HISS predicts that the (001) surface of AuSn2 [C2/c] (10.7 Å film) has a calculated band gap of 0.0 eV. In the lab, bulk AuSn2 (Pbca) shows a band gap of 0 eV (a metal, no gap).
sX-LDA predicts that the (100) surface of Be2HgZn3S6 [C2] (11.1 Å film) has a calculated band gap of 3.0 eV.
HSEsol predicts that UBi2O6 [P-3m1] has a calculated band gap of 3.2 eV.
PBEsol predicts that the (010) surface of Mn6Rh5Pd [Cmmm] (12.7 Å film) has a calculated band gap of 0.0 eV.
HSE06 gives the (101) facet of Hf2TiRh3 [P4/mmm] (film thickness 8.8 Å) a calculated band gap of 0.0 eV.
PBEsol gives ScPd4Au5 [P-1] a calculated band gap of 0.0 eV.
HISS predicts that the (010) facet of LaNiO3 [C2/c] (film thickness 10.9 Å) has a calculated band gap of 0.0 eV. Experimentally, bulk LaNiO3 (R-3c) has a band gap of 0 eV (a metal, no gap).
HSE06 predicts that Mg2Rh6C [Fm-3m] has a calculated band gap of 0.0 eV.
optPBE-vdW predicts that a free-standing 2D crystal of Hf2TiS4Se2 [C2/m] (2-layer stack) has a calculated band gap of 0.3 eV.
B1WC gives CsRbK2Na4Se4 [I4mm] a calculated band gap of 2.9 eV.
HSE12s predicts that WCoGe [P-62m] has a calculated band gap of 0.0 eV.
HSE06 gives CrPdAgAu [Pmmm] a calculated band gap of 0.0 eV.
HSE06 predicts that the (010) surface of Ca2ScBiO6 [P21/c] (5.8 Å film) has a calculated band gap of 3.1 eV.
r²SCAN+D4 predicts that the (100) facet of In5P2As3 [I-4m2] (film thickness 6.4 Å) has a calculated band gap of 0.7 eV. In the lab, In5P2As3 (alloy, F-43m) shows a band gap of 0.79 eV (film, 77 K, photoluminescence).
vdW-DF3-opt2 predicts that the (11-20) surface of Sc4GaC2Sb [P-6m2] (6.6 Å film) has a calculated band gap of 0.0 eV.
HSE06 predicts that the (110) facet of VW8 [I4/mmm] (film thickness 6.6 Å) has a calculated band gap of 0.0 eV.
HISS predicts that FePt3Ga [C2/c] has a calculated band gap of 0.0 eV.
r²SCAN+D3(BJ) predicts that the (110) surface of BiO2 [C2/c] (10.7 Å film) has a calculated band gap of 0.0 eV. In experiments on bulk BiO2 (C2/c), the optical gap is 2.0 eV (at an unstated temperature).
PBEsol predicts that the (11-20) facet of potassium chromite (KCrO2) [P63/mmc] (film thickness 7.6 Å) (remark: not the ground state) has a calculated band gap of 0.2 eV.
PBEsol predicts that the (100) facet of Cd2Zn3S4Se [Imm2] (film thickness 5.9 Å) has a calculated band gap of 1.8 eV.
r2SCAN predicts that the (110) facet of La2NiSn4 [Amm2] (film thickness 6.4 Å) has a calculated band gap of 0.0 eV.
DSH gives YBiV2O8 [I-4m2] a calculated band gap of 5.2 eV. In experiments on Bi0.5Y0.5VO4 (alloy, I41/amd), the band gap is 2.7 eV (diffuse reflectance onset).
r²SCAN+rVV10 gives the (110) surface of Nb5In [P4/mmm] (9.6 Å film) a calculated band gap of 0.0 eV.
r2SCAN gives the (100) facet of copper bismuth oxide (Bi2CuO4) [I4/mmm] (film thickness 3.9 Å) a calculated band gap of 0.0 eV. In experiments on bulk Bi2CuO4 (P4/ncc), the band gap is 1.75 eV.